Formula	Symmetry	Case	Method	Mean atomic volume [Å³ per atom]	measured
Na3SrW4O7N5	P1	-	r2SCAN	12.0	-
ZrCl	P-3m1	-	rev-vdW-DF2	22.0	ZrCl (R-3m): volume 22.37 Å³/atom (diffraction)
NiAs-type TiSb	-	-	r2SCAN	22.0	volume 22.91 Å³/atom (diffraction)
Zn2SeBr2	Cmc21	-	HSE06+D3	26.0	-
trigonal zinc zirconium nitride ZnZrN₂	P3m1, trigonal	-	r²SCAN+D4	13.1	-
orthorhombic Y₂Ge₂O₇	Cmc2₁, orthorhombic	nonmagnetic calculation	r2SCAN	11.4	Y2Ge2O7 (P41212): volume 13.02 Å³/atom (diffraction)
rhombohedral ordered PdTe₁.₅Se₁.₅	R3̄m, rhombohedral	-	r²SCAN+rVV10	22.6	-
LiZnB3C3	C2/m	-	r2SCAN	8.8	-
triclinic Hf₂Te₄O₁₁Cl₂	P1̄, triclinic	-	r²SCAN+rVV10	16.6	-
6H hexagonal perovskite Ta₂SrBa₃O₉	-	-	PBE0	16.5	volume 16.35 Å³/atom (diffraction)
monoclinic tantalum phosphide TaP₂	C2/m, monoclinic	-	r²SCAN+rVV10	15.8	-
orthorhombic InOI	Pmmn, orthorhombic	-	vdW-DF3-opt2	24.3	-
orthorhombic Pt₃SeSBr₂	Imm2, orthorhombic	-	r2SCAN	23.4	-
Nb4Tc3Pd	Im-3m	-	r²SCAN+rVV10	16.0	-
orthorhombic intermetallic Pa₃Ni₆Ga₅	Immm, orthorhombic	-	r2SCAN	15.4	-
orthorhombic zinc gallium phosphide ZnGa₂P₄	Pna2₁, orthorhombic	-	r2SCAN	20.1	-
orthorhombic BiSeI	Pnma, orthorhombic	-	r²SCAN+rVV10	33.0	volume 32.34 Å³/atom (293 K, diffraction)
tetragonal silver mercury iodide Ag₂HgI₄	I4̄2m, tetragonal	-	r²SCAN+rVV10	36.5	Ag2HgI4 (I-4): volume 36.01 Å³/atom (diffraction)
tetragonal intermetallic LaHg₂Zn₂	I4/mmm, tetragonal	-	PBEsol	21.5	-
TmTe2	P4/nmm	-	r²SCAN+rVV10	28.0	-
orthorhombic barium copper phosphide Ba₅Cu₄₂P₁₀	Pmm2, orthorhombic	-	r2SCAN	14.8	-
tetragonal thallium tin fluoride TlSnF₃	P4/nmm, tetragonal	-	r²SCAN+rVV10	18.6	-
rhombohedral lead fluoride PbF₃	R3̄, rhombohedral	-	r2SCAN	18.2	-
orthorhombic MgCa₄Ge₂N₆	Fddd, orthorhombic	-	r2SCAN	14.3	-